{"formula": "In2GaAl2As5", "sg": "I-4m2, tetragonal", "case": "neutral aluminum self-interstitial (Al_i), 50-atom host supercell", "xc": "r²SCAN", "largest shift of a host atom [Å]": 2.507}
{"formula": "Ba6IrPtAu2", "sg": "R3", "case": "neutral Au vacancy (site 1 of 2), 30-atom cell, from the pure elements", "xc": "r²SCAN", "defect formation energy [eV]": 1.18}
{"formula": "D88 Zr5Si3", "case": "copper-on-silicon substitution (Cu_Si), substituted fraction x = 1/12", "xc": "HSE06", "density of states within about 0.4 eV of the Fermi level [states/eV per atom]": 0.411}
{"formula": "CaZn4Ge3", "sg": "P4/mmm, tetragonal", "case": "arsenic-on-germanium substitution (As_Ge) (8-fold site), substituted fraction x = 1/12", "xc": "r2SCAN+SOC", "density of states within about 0.4 eV of the Fermi level [states/eV per atom]": 0.170}
{"formula": "In2NAs", "sg": "Pmc21", "case": "(110) surface, 13.5 Å film", "xc": "HSE06", "remark": "doubtful: it includes the strain energy of another functional's geometry", "surface energy [J/m2]": 0.48}
{"formula": "Zr2Ta2MoC5", "sg": "C2/m, monoclinic", "xc": "rev-vdW-DF2", "density of states within about 0.4 eV of the Fermi level [states/eV per atom]": 0.298}
{"formula": "Hf3Zr2Se6Te4", "sg": "P3m1", "case": "neutral Se-on-Te antisite (site 1 of 4), 45-atom cell", "xc": "LDA", "density of states within about 0.4 eV of the Fermi level [states/eV per atom]": 0.252}
{"formula": "VW2B2", "sg": "P4/mbm", "case": "neutral H interstitial, 30-atom cell", "xc": "r²SCAN", "density of states within about 0.4 eV of the Fermi level [states/eV per atom]": 0.422}
{"formula": "BaSn2Te3 (110) surface", "sg": "Pmc21, orthorhombic", "case": "t_film = 4.1 Å", "xc": "BEEF-vdW", "ionization energy [eV]": 4.84}
{"formula": "ScTi7As8", "sg": "Cm, monoclinic", "xc": "PET-MAD-S 1.6 (machine-learned potential)", "shear modulus (Hill average) [GPa]": 73.07, "Young's modulus (Hill average) [GPa]": 178.5, "highest zone-centre vibration of the computed cell [cm⁻¹]": 292.9, "energy of mixing from ScAs and TiAs in the P63/mmc structure [meV/atom]": 13.13, "Poisson's ratio (Hill average)": 0.222, "longitudinal speed of sound in a polycrystal [km/s]": 5.966}
{"formula": "Yb7Au3", "sg": "P63mc, hexagonal", "case": "lanthanum-on-ytterbium substitution (La_Yb) (site 1 of 3), substituted fraction x = 1/28", "xc": "r²SCAN", "remark": "doubtful: two programs disagree under PBEsol", "density of states within about 0.4 eV of the Fermi level [states/eV per atom]": 6.271}
{"formula": "Li4Al3GaSe8", "sg": "I-4m2, tetragonal", "xc": "MS-B86bl", "remark": "doubtful: it includes the strain energy of another functional's geometry", "energy of formation [eV/atom]": -1.04}
{"formula": "GaAlO3", "sg": "R3c", "xc": "PBEsol", "energy of formation [eV/atom]": -2.55}
{"formula": "Mg2NiGa3", "case": "(010)-cut slab, thickness t ≈ 8 Å (ordered-cell indices)", "xc": "LDA", "remark": "doubtful", "density of states within about 0.2 eV of the Fermi level [states/eV per atom]": 0.389}
{"formula": "Pb5SnS6 (110) surface", "sg": "P2/m, monoclinic", "case": "t_film = 10.8 Å", "xc": "HSE06", "ionization energy [eV]": 4.96}
{"formula": "Mg3Y3Rh2Zn", "sg": "P31m, trigonal", "case": "neutral magnesium vacancy (V_Mg), 27-site supercell, all Δμ = 0 relative to the elemental phases", "xc": "GAM", "remark": "doubtful: it includes the strain energy of another functional's geometry", "defect formation energy [eV]": 0.25}
{"formula": "Mg2Au3Ag3", "sg": "Immm, orthorhombic", "case": "nickel-on-gold substitution (Ni_Au) (14-fold site), substituted fraction x = 1/12", "xc": "LDA", "remark": "doubtful: it includes the strain energy of another functional's geometry", "substitution energy [eV]": 1.06}
{"formula": "Sc2O3", "sg": "R-3c", "xc": "PBEsol", "bulk modulus [GPa]": 187, "measured": "Sc2O3 (Ia-3): bulk modulus = 189 GPa (powder, equation of state)"}
{"formula": "Fe2CoAl4", "sg": "I4/mmm, tetragonal", "case": "indium-on-aluminum substitution (In_Al), substituted fraction x = 1/16", "xc": "PBEsol", "substitution energy [eV]": 1.40}
{"formula": "Nb8Mn", "sg": "I4/mmm, tetragonal", "xc": "vdW-DF3-opt2", "density of states within about 0.4 eV of the Fermi level [states/eV per atom]": 1.149}
{"formula": "chalcopyrite CuBS2", "case": "manganese-on-boron substitution (Mn_B), substituted fraction x = 1/8", "xc": "HSE06", "calculated widest gap near the Fermi level [eV]": 2.291, "calculated gap between filled and empty levels [eV]": 0.000, "net spin moment of the cell [μB]": 4, "largest spin moment on one atom [μB]": 4.120, "measured": "CuBS2 (I-42d): optical gap = 3.61 eV (at an unstated temperature, by diffuse reflectance, on a powder)"}
{"formula": "ZnSnSb2", "sg": "I-42d", "case": "Cd substituting for Zn, 1 in 8", "xc": "HSE06", "remark": "doubtful: it includes the strain energy of another functional's geometry", "substitution energy [eV]": 0.18}
{"formula": "Mg4In3", "sg": "P63/m", "xc": "HSE06", "density of states within about 0.4 eV of the Fermi level [states/eV per atom]": 0.355}
{"formula": "MoCr8", "sg": "I4/mmm", "case": "(101) surface, 8.1 Å film", "xc": "PBEsol", "density of states within about 0.2 eV of the Fermi level [states/eV per atom]": 1.073}
{"formula": "Sr2IrO3", "sg": "Immm, orthorhombic", "xc": "r2SCAN+D3(BJ)", "energy of formation [eV/atom]": -2.24}
{"formula": "Y2Ta2C3", "sg": "C2/m, monoclinic", "xc": "PBEsol", "calculated band gap [eV]": 0.00}
{"formula": "Ta8Mo", "sg": "I4/mmm", "case": "neutral N interstitial, 27-atom cell", "xc": "r²SCAN", "remark": "doubtful", "density of states within about 0.4 eV of the Fermi level [states/eV per atom]": 0.996}
{"formula": "SnGe9", "sg": "I-4m2", "xc": "r²SCAN", "density of states within about 0.4 eV of the Fermi level [states/eV per atom]": 0.030}
{"formula": "Ga2AlB3As6", "sg": "Cm, monoclinic", "case": "neutral boron vacancy (V_B) (site 3 of 3), 48-site supercell, all Δμ = 0 relative to the elemental phases", "xc": "r2SCAN+D3(BJ)", "remark": "doubtful: it includes the strain energy of another functional's geometry", "defect formation energy [eV]": 1.88}
{"formula": "Zr3O", "sg": "P6322", "case": "Ni substituting for Zr, 1 in 18", "xc": "PBEsol+DMFT", "largest lasting moment of a d shell in the paramagnet [μB]": 0.116, "largest instantaneous moment of a d shell [μB]": 1.050}
{"formula": "V4Co3Ru", "sg": "Im-3m, cubic", "xc": "r2SCAN+rVV10", "net moment [μB/atom]": 0.83}
{"formula": "LaU3As4", "sg": "Pm-3m", "xc": "r2SCAN+SOC", "remark": "doubtful: the cells may be in different spin or electronic states, so their differences needn't come from the stated change", "net moment [μB/atom]": 0.90}